Calculated properties

| formula | space group | system | theory | remark | result | experimental value |
|---|---|---|---|---|---|---|
| ordered PbZr0.5Ti0.5O3 | P4mm, #99 | - | rev-vdW-DF2 | - | m_h* (harmonic average over directions) 0.549 m₀ | - |
| In4GaAlSb6 | P3m1, #156 | - | DFT-PBEsol | - | volumetric mass density 5.452 g/cm³; average nearest-neighbor distance 2.747 Å; length of lattice vector a 4.504 Å; unit cell dimension c 22.30 Å; average distance from the Sb site to its first coordination shell 2.766 Å | - |
| beta-copper(I) chloride | - | ε_biax = -1.5% in the (0001) plane | DFT-PBE | - | E(ε) − E(0) 2.311 meV atom⁻¹; half-trace of the in-plane stress tensor (compression negative) -0.868 GPa | - |
| ordered Ba0.5Sr0.5TiO3 | Pmm2, #25 | uniaxially strained by +2.4% along [001], zero transverse strain | PET-MAD-S 1.6 (machine-learned potential) | - | E(ε) − E(0) 4.447 meV atom⁻¹; uniaxial tensile stress (negative in compression) 4.538 GPa | - |
| GaLuO3 | R3 | on the lattice of GaScO3 | PET-MAD-S 1.6 (machine-learned potential) | - | elastic constant C44 51.35 GPa | - |
| PtNi3Ge2Si2 | Pm, #6 | - | SevenNet-l3i5 (machine-learned potential) | - | volume 13.7 Å³/atom | - |
| wurtzite germanium carbide | P6_3mc, #186 | B4-type starting model | DFT-HSE06 | - | computed lowest direct bandgap 4.003 eV | - |
| NiFe | Pm-3m, #221 | - | WC | - | E_form 0.11 eV atom⁻¹ | - |
| RuCo2Ni | Pmm2 | - | revPBE | - | density of states N(E) averaged over approximately E_F ± 0.2 eV 1.192 states/eV per atom; mean Fermi velocity ⟨v_F⟩ 2.357 10⁵ m/s; electron spin polarization in an energy window around E_F -9.26 %; highest spin magnetic moment among all atomic sites 1.826 μB | - |
| Ba2SnZrO6 | P4/mmm, #123 | - | PBEsol+U | - | Voigt–Reuss–Hill shear modulus 96.87 GPa; Hill-averaged Young's modulus 241.3 GPa; elastic constant C11 301.6 GPa; elastic constant C12 83.08 GPa; elastic constant C13 85.75 GPa | - |
| RbOs2O6 | Fd-3m | - | PET-OMAD-S (machine-learned potential) | - | volume 14.4 Å³/atom | volume = 14.34 Å³/atom (2 K, diffraction) |
| niobium phosphide (NbP) | I4_1md, #109 | ε_biax = -1.5% in the (100) plane | DFT-PBE | - | E(ε) − E(0) 7.007 meV atom⁻¹; half-trace of the in-plane stress tensor (compression negative) -4.532 GPa | - |
| RbCoSiO4 | Pnma, #62 | - | DFT-r2SCAN | - | highest spin magnetic moment among all atomic sites 3.000 μB | - |
| K2GeF6 | P-3m1 | - | DFT (LDA) | - | volume 12.8 Å³/atom | volume = 14.13 Å³/atom (diffraction) |
| ordered Mg0.5Zn0.5S | P-4m2, #115 | - | DFT-PBEsol | - | volume 20.9 Å³/atom | - |
| ordered FeGe1.5Si0.5 | Fmm2, #42 | under +4.5% shear between [001] and [010] | PET-OMat-S (machine-learned potential) | - | E(ε) − E(0) 9.101 meV atom⁻¹; τ 4.638 GPa | - |
| TaNbO5 | Pmn2_1, #31 | uniaxially strained by -0.5% along [010] | DFT (LDA) | - | E(ε) − E(0) 0.484 meV atom⁻¹; uniaxial tensile stress (negative in compression) -1.990 GPa | - |
| NbMn2Al | Fm-3m, #225 | ε_biax = +1% in the (001) plane | SevenNet-0 (machine-learned potential) | - | E(ε) − E(0) 2.662 meV atom⁻¹; half-trace of the in-plane stress tensor (compression negative) 2.861 GPa | - |
| 1T-titanium diselenide | - | - | r2SCAN+rVV10 | - | volume 22.1 Å³/atom | volume = 21.80 Å³/atom (diffraction) |
| WSTe | P63mc | - | PBE+D3(BJ) | - | length of lattice vector a 3.319 Å; unit cell dimension c 12.83 Å; volumetric mass density 9.318 g/cm³; average nearest-neighbor distance 2.523 Å | - |
| FeZnTe2 | P-4m2, #115 | - | DFT (LDA) | - | computed electronic band gap 0.00 eV | - |
| AuBr | - | sheet | PW91 | - | average electron effective mass 1.66 m₀ | - |
| PdCo | P-3m1 | -3% biaxial strain in the (0001) plane | SevenNet-0 (machine-learned potential) | not the ground state | volume 13.1 Å³/atom | - |
| Sn6SSe2Te3 | C2/m, #12 | lattice parameters set to Pb6SSe2Te3 values | DFT-PBEsol | - | average nearest-neighbor distance 3.053 Å; mean bond length between the Sn site and its 6 nearest neighbours 3.121 Å | - |